Calculated properties

InSnBi [I4mm] / r2SCAN / V/N 29 Å³ per atom
Sc3ZrO6 [P2_1/m, monoclinic] / PBEsol / V/N 11 Å³ per atom
ordered La2Ni2GeAs0.5P0.5 [Imm2, orthorhombic] / PBEsol / V/N 20 Å³ per atom
TaTe2 [P-6m2] / r2SCAN+D3(BJ) / V/N 27 Å³ per atom [expt.: TaTe2 (C2/m): volume = 26.32 Å³/atom (diffraction)]
Sc4FeGa3 [P4/mmm] / PET-OMat-S (machine-learned potential) / V/N 18 Å³ per atom
Cs3Au2I [C2/c, monoclinic] / r2SCAN / V/N 52 Å³ per atom
ordered HfTe0.5S1.5 [P-3m1, trigonal] / rVV10 / V/N 25 Å³ per atom
HfZrVSe6 [R3, rhombohedral] / rVV10 / V/N 24 Å³ per atom
ZnHg2Se3 [Cm] / r2SCAN / V/N 27 Å³ per atom
Pb3Zr2SnO9 [Cm, monoclinic] / PBEsol / V/N 14 Å³ per atom
Ca2NiWO6 [P2_1/c, monoclinic] / HSE06 / V/N 11 Å³ per atom [expt.: volume = 11.50 Å³/atom (diffraction)]
ZnVO3 [Pnma, orthorhombic] / r2SCAN / V/N 10 Å³ per atom
CdHg3STe3 [Amm2] / PBEsol / V/N 32 Å³ per atom
ScSbSe3 [P2_1/m, monoclinic] / rVV10 / V/N 27 Å³ per atom
La2RuIr3 [P6_3/mmc, hexagonal] / PET-OMat-S (machine-learned potential) / V/N 19 Å³ per atom
CdCo3O4 [Pm-3m] / PBEsol (remark: not the ground state) / V/N 10 Å³ per atom